Calculated properties

Lu2OsCF2 in Immm, #71 was studied in r²SCAN+rVV10, where its width of the transparency window above the lowest plasmon equals 0.00 eV, its spectral width of the hyperbolic region equals 1.38 eV, its metric chroma (C*) equals 5, its L* colour parameter equals 67, its redness (a*) equals -5 and its CIE b* equals 0.00.
Ta2Nb3 in Fmmm, #69 (wavelength: 827, thickness: 10) was studied in r²SCAN, for the best-conducting or the mean polarisation, where its energy ħω_pl of the lowest plasma resonance (highest-conductivity or mean polarisation) equals 13.70 eV.
RuAsP in Pmn21, #31 was studied in HSE06, where its computed band-gap energy equals 1.0 eV. Experimentally, RuAsP (phase not stated) has a band gap of 0.8 eV.
Within r2SCAN, Li5Nb5W3O24 in R3, #146 is found to have a lowest principal piezoelectric d coefficient (E ∥ polar axis) of 0.3 pC/N, a maximum thickness-shear electromechanical coupling coefficient k² of 56.8 %, a maximum e31,f of 5.04 C m⁻² and a max. harvester FoM e31,f²/ε of 55.1 GPa.
CdInGaSe4 in I-4, #82 was studied in HSE06, where its computed band-gap energy equals 1.8 eV.
Within r2SCAN, MoB3 in R-3m, #166 is found to have a V/N of 9 Å³/atom.
Cd2SiS4 in I-4, #82 was studied in r2SCAN, where its average electron effective mass equals 0.28 mₑ.
Within HSE06, Tl3NbO4 in P63, #173 is found to have a computed direct band gap of 2.88 eV and a computed band gap with SOC of 2.71 eV.
CrS in C2/c was studied in r2SCAN, where its computed band-gap energy equals 0.2 eV.
LiScIrAl in F-43m, #216 was studied in PBEsol with the coupling to phonons, where its Sommerfeld constant γ equals 8.65 mJ/(mol K²).
Within HSE06, NaSnAs in P63mc, #186 is found to have a computed band-gap energy of 0.7 eV. Experiment gives NaSnAs (P63mc) a band gap of 0.65 eV (powder, diffuse reflectance).
Within r2SCAN, Li5Ti3Ge2O5(BO3)5 in P21/m, #11 is found to have a total magnetic moment per atom of 0.0 μ_B/atom.